First-principles data

hexagonal gadolinium sesquioxide, uniaxial strain ε = -1.5% along [1-100] by SevenNet-0 (machine-learned potential) (remark: without LO-TO splitting) → highest Γ-point phonon frequency 455 cm^-1 [measured: unstrained Gd2O3 (Ia-3): highest zone-centre phonon = 569 cm⁻¹ (powder, Raman)]
Mg1 O2 Zn1 (space group Cmmm), (001) plane strained biaxially by +1.6%, remaining dimensions unchanged by rigid-ion Morse (force field) (remark: without LO-TO splitting) → highest Γ-point phonon frequency 677 cm^-1
cubic rhenium(VI) oxide, uniaxial strain ε = -1% along [001] by r²SCAN (remark: without LO-TO splitting) → highest Γ-point phonon frequency 731 cm^-1
In2 S1 Se1, 2D sheet, in-plane ε_xx = ε_yy = +2% by LDA (remark: without LO-TO splitting) → highest Γ-point phonon frequency 268 cm^-1
Si1 Sn1 (space group Pmma), -1.5% (001) biaxial strain by GGA-PBE (remark: without LO-TO splitting) → highest Γ-point phonon frequency 400 cm^-1
Cu1 Ga1 O4 Sc1 (space group R3m) by SevenNet-l3i5 (machine-learned potential) (remark: without LO-TO splitting) → highest Γ-point phonon frequency 620 cm^-1
Ge1 O8 Sn2 Ta1 (space group Pmm2) by SevenNet-l3i5 (machine-learned potential) (remark: without LO-TO splitting) → highest Γ-point phonon frequency 684 cm^-1
Pb1 Sc2 Zn1 (space group P4/mmm) by PET-OMat-S (machine-learned potential) (remark: without LO-TO splitting) → highest Γ-point phonon frequency 214 cm^-1
Hg3 S8 Sn2 Zn3 (space group P3m1) by PET-OMAD-S (machine-learned potential) (remark: without LO-TO splitting) → highest Γ-point phonon frequency 323 cm^-1
Na1 Se2 Yb1 (space group R-3m), uniaxial strain ε = -2% along [1-100] by GGA-PBE (remark: without LO-TO splitting) → highest Γ-point phonon frequency 185 cm^-1 [measured: unstrained Na1 Se2 Yb1 (R-3m): highest zone-centre phonon = 172.8 cm⁻¹ (single crystal, 3.3 K, Raman)]
NbP (space group P-6m2), +1% biaxial strain in the (0001) plane by PET-OMAD-S (machine-learned potential) (remark: without LO-TO splitting) → highest Γ-point phonon frequency 360 cm^-1 [measured: unstrained NbP (non-centrosymmetric body-centred tetragonal (NbAs type), I41md): highest zone-centre phonon = 389.2 cm⁻¹ (single crystal, 300 K, polarized micro-Raman)]
HgPbBi2 (space group P3m1) by PET-MAD-S 1.6 (machine-learned potential) (remark: without LO-TO splitting) → highest Γ-point phonon frequency 122 cm^-1